15R-ZnS, (11$\bar{2}$0) face, 7.6 Å thick; GGA-PBEsol; theoretical minimum direct band gap: 2.621 eV; vs expt.: bulk ZnS (β, F-43m): band gap = 3.66 eV
AgFeO$_{2}$ [R$\bar{3}$m], neutral Ag vacancy, supercell of 28 atoms; GGA-PBEsol; average outward breathing displacement of the defect's nearest neighbours: 0.011 angstrom; maximum host-atom displacement: 0.030 angstrom
Al3AsSb2 [P3m1], Ge substituting for Sb (site 3 of 4), 1 in 12; GGA-PBEsol; lattice parameter a: 4.203 angstrom; c-axis length: 20.97 angstrom; ⟨d$_{NN}$⟩ (dopant site, 4-fold coordination): 2.450 angstrom; volume change per atom: -1.396 %
cuprite Cu$_{2}$O, (111) face, 9.9 Å thick; SevenNet-l3i5+D3(BJ) (machine-learned potential); surface energy γ: 1.19 J m-2
Bi$_{3}$Sb$_{3}$Se$_{4}$Te$_{5}$ [P1], Se-site S (site 3 of 4), on 1 of 8 sublattice sites; SevenNet-0+D3(BJ) (machine-learned potential); energy of substitution: -0.02 eV
CdHgTe$_{2}$ [P3m1], (11$\bar{2}$0) face, 7.0 Å thick; PW91; E$_{vac}$ − E$_{CBM}$: 3.80 eV
InAl$_{4}$Sb$_{5}$ [Imm2]; GGA-PBE; theoretical band-gap energy: 0.79 eV
PbSnSeTe [R3m], (11$\bar{2}$0) face, 4.4 Å thick; GGA-PBEsol; theoretical minimum direct band gap: 1.158 eV
TaN, (10-10) film, approx. thickness 8 Å, W instead of the outermost Ta; WC; DOS near E$_{F}$ (about ±0.2 eV): 0.732 states/eV per atom
ZnCdIn$_{4}$S$_{8}$ [F$\bar{4}$3m]; r²SCAN; theoretical band-gap energy: 1.74 eV
C$_{3}$Si [R3m], (11$\bar{2}$0) face, 4.3 Å thick; GGA-PBE; E$_{vac}$ − E$_{CBM}$: 4.17 eV
zinc blende AlN, (110) face, 14.0 Å thick; WC; theoretical minimum direct band gap: 2.734 eV; vs expt.: AlN (F-43m): smallest direct gap = 5.93 eV (film, spectroscopic ellipsometry)
4H-Ag, (0001) face, 7.2 Å thick; SCC-DFTB (tight binding); surface energy γ: 1.08 J m-2; vs expt.: Ag (Fm-3m): mean surface energy = 1.13 J/m²
Cu [Fm-3m], Li substituting for Cu, 1 in 27; GGA-PBEsol (remark: doubtful: it includes the strain energy of another functional's geometry); energy of substitution: -0.07 eV
In$_{4}$YGaAl$_{6}$N$_{12}$ [P1]; r²SCAN; theoretical band-gap energy: 2.07 eV
TiNb$_{2}$TaC$_{4}$ [P2/m], neutral Ti antisite on the Ta site, supercell of 32 atoms; r²SCAN; DOS near E$_{F}$ (about ±0.4 eV): 0.321 states/eV per atom
Ga$_{4}$P$_{2}$AsSb [R3m], (11$\bar{2}$0) face, 6.1 Å thick; PET-OMat-S (machine-learned potential); surface energy γ: 0.55 J m-2
Sr$_{2}$SnZrO$_{6}$ [I4/m]; GGA-PBEsol; heat of formation: -2.88 eV atom⁻¹
BSbO$_{4}$ [I$\bar{4}$], (100) face, 7.2 Å thick; LDA; IP: 6.75 eV
A-type Sc$_{2}$O$_{3}$, (0001) face, 11.1 Å thick; GGA-PBE (remark: doubtful: it includes the strain energy of another functional's geometry); surface energy γ: 0.39 J m-2
ZrNiGe$_{2}$ [Pmn2$_{1}$], (100) face, 7.8 Å thick; vdW-DF-cx (remark: doubtful: it includes the strain energy of another functional's geometry); surface energy γ: 1.56 J m-2
graphite (C) [P6$_{3}$/mmc], sheet, 1 monolayer; HSE03; theoretical band-gap energy: 0.00 eV; vs expt.: C (P63/mmc): band gap = 0.0 eV (film, 1 layer, electrical transport in field-effect transistors)
Li$_{2}$AgSn [F$\bar{4}$3m], (110) face, 9.3 Å thick; GGA-PBE; surface energy γ: 0.68 J m-2
ZrGeTe4 [Cmc21], (110) surface, 11.5 Å film; r²SCAN; E$_{vac}$ − E$_{CBM}$: 4.34 eV
HfSnS2Se2 [P3m1], In substituting for Sn, 1 in 4; rev-vdW-DF2 (remark: doubtful: the moment doesn't fit the electron count, so bands are partly filled on this k-mesh); net spin magnetic moment per cell: 0.779 Bohr magnetons; largest atomic spin magnetic moment: 0.080 Bohr magnetons
Hg$_{2}$ZnTe$_{3}$ [Imm2], (010) face, 20.6 Å thick; PBE+D3; surface energy γ: 0.26 J m-2
baddeleyite TiO$_{2}$, (001) face, 4.9 Å thick; r²SCAN; IP: 7.82 eV; vs expt.: TiO2 (P42/mnm): ionisation energy = 7.36 eV (single crystal, (001) face, photoelectron spectroscopy)
RuBr$_{3}$ [P6$_{3}$/mcm], neutral Ru vacancy, 24-atom supercell, Ru-rich conditions; PET-MAD-S 1.6 (machine-learned potential) (remark: doubtful: it includes the strain energy of another functional's geometry); energy of formation: 2.09 eV
Cu$_{3}$Zn [R$\bar{3}$m], (11$\bar{2}$0) face, 6.4 Å thick; LDA; DOS near E$_{F}$ (about ±0.2 eV): 0.370 states/eV per atom
2H-MoTe$_{2}$ [P6$_{3}$/mmc], sheet, 1 monolayer; LDA; hole eff. mass (directional harmonic avg.): 0.699 m_0
GeSe, Ge-site Sb in a sheet, on 1 of 16 sublattice sites; revPBE (remark: doubtful: it includes the strain energy of another functional's geometry); energy of substitution: 0.98 eV
Sn3WO8 [Immm]; r²SCAN; mean W–neighbor distance (6 nearest neighbors): 2.006 angstrom